DFT results

Task: estimate the DFT-PBEsol result for ThRu2Ge2 in I4/mmm (-0.8% uniaxial strain along [110]).
Answer: lowest zone-centre optic mode frequency (negative when imaginary) 89.77 cm-1

Q: What does DFT-PBE give for rock-salt TiN in Fm-3m (+0.75% biaxial strain in the (001) plane)?
A: The lowest zone-centre optic mode frequency (negative when imaginary) is 483.6 cm-1.

Q: What does DFT-PBEsol give for CuAu-ordered GaInP2?
A: The lowest zone-centre optic mode frequency (negative when imaginary) is 78.55 cm-1.

Q: What does PET-OMat-S (machine-learned potential) give for L12 Cu3Ag in Pm-3m (-1% biaxial strain in the (001) plane)?
A: The lowest zone-centre optic mode frequency (negative when imaginary) is 116.0 cm-1.

Q: What does PET-OMat-S (machine-learned potential) give for the Ru-Cu-Ga compound RuCuGa6 in P-6m2, no. 187?
A: The lowest zone-centre optic mode frequency (negative when imaginary) is 40.29 cm-1.

Task: estimate the PET-MAD-S 1.6 (machine-learned potential) result for antiperovskite CInSc3 in Pm-3m, no. 221.
Answer: lowest zone-centre optic mode frequency (negative when imaginary) 141.8 cm-1

Task: estimate the DFT-PBEsol result for GeSi3O8 in Immm (at 2 GPa).
Answer: lowest zone-centre optic mode frequency (negative when imaginary) 195.9 cm-1

Task: estimate the PET-OMAD-S (machine-learned potential) result for B5P3Sb2 in R3m, no. 160.
Answer: lowest zone-centre optic mode frequency (negative when imaginary) 69.59 cm-1

Q: What does PBE+D3 give for Hg2SeTe in R3m?
A: The lowest zone-centre optic mode frequency (negative when imaginary) is 13.68 cm-1.

Task: estimate the MACE-MPA-0 (machine-learned potential) result for Sc4InN5 (scandium indium nitride) in I4/m, no. 87.
Answer: lowest zone-centre optic mode frequency (negative when imaginary) 163.1 cm-1

Q: What does PBE+D3(BJ) give for InGa3S4 (indium gallium sulfide) in P3m1, no. 156?
A: The lowest zone-centre optic mode frequency (negative when imaginary) is 22.17 cm-1.

Task: estimate the DFT-PBE result for InVC2 in P63mc.
Answer: lowest zone-centre optic mode frequency (negative when imaginary) 55.38 cm-1

Task: estimate the PET-OMAD-S (machine-learned potential) result for HgGaAlTe4 in I-4.
Answer: lowest zone-centre optic mode frequency (negative when imaginary) 38.22 cm-1

In the lab, unstrained S2Sn (P-3m1) shows an electronic permittivity of 7.6 (in the basal plane) and a refractive index of 2.16 (along c).
Q: What does PBE+D3(BJ) give for 2H-S2Sn in P-3m1, no. 164 (ε_[11-20] = -3%, uniaxial)?
A: The lowest zone-centre optic mode frequency (negative when imaginary) is 195.5 cm-1, the mean clamped-ion dielectric constant is 8.217 and the directionally averaged long-wavelength refractive index is 2.867.

Task: estimate the DFT-PBE result for zinc-blende InP (+1% isotropic strain within the (001) plane).
Answer: lowest zone-centre optic mode frequency (negative when imaginary) 278.4 cm-1

Task: estimate the SevenNet-0 (machine-learned potential) result for InGaN2 (indium gallium nitride) in P-4m2, no. 115 (-3% isotropic strain within the (001) plane).
Answer: lowest zone-centre optic mode frequency (negative when imaginary) 137.0 cm-1

Q: What does DFT-r2SCAN give for marcasite-type P2Ru in Pnnm, no. 58 (ε_[100] = +3%, uniaxial)?
A: The lowest zone-centre optic mode frequency (negative when imaginary) is 189.5 cm-1.

Task: estimate the DFT-PBEsol result for δ-NW in P-6m2, no. 187 (sheared by +5.4% between the [11-20] and [0001] axes).
Answer: lowest zone-centre optic mode frequency (negative when imaginary) 393.1 cm-1

Task: estimate the DFT-r2SCAN result for NaCuS (sodium copper sulfide) in P4/nmm, no. 129.
Answer: lowest zone-centre optic mode frequency (negative when imaginary) 83.06 cm-1

Task: estimate the MACE-MPA-0 (machine-learned potential) result for the Hf-Ta compound HfTa in P4/mmm, no. 123.
Answer: lowest zone-centre optic mode frequency (negative when imaginary) 67.51 cm-1

Q: What does DFT (LDA) give for t-Te ((0001)-plane biaxial strain: +3%, cell clamped out of plane)?
A: The lowest zone-centre optic mode frequency (negative when imaginary) is 80.08 cm-1.

Q: What does MACE-MPA-0 (machine-learned potential) give for SnSi2 in I-4m2?
A: The lowest zone-centre optic mode frequency (negative when imaginary) is 73.98 cm-1.

Task: estimate the DFT (LDA) result for a two-dimensional crystal of As2Se3.
Answer: lowest zone-centre optic mode frequency (negative when imaginary) 22.02 cm-1

Q: What does DFT-PBE give for AgInTe2 (silver indium telluride) in P-4m2, no. 115 (under an applied pressure of 1 GPa)?
A: The lowest zone-centre optic mode frequency (negative when imaginary) is 29.17 cm-1.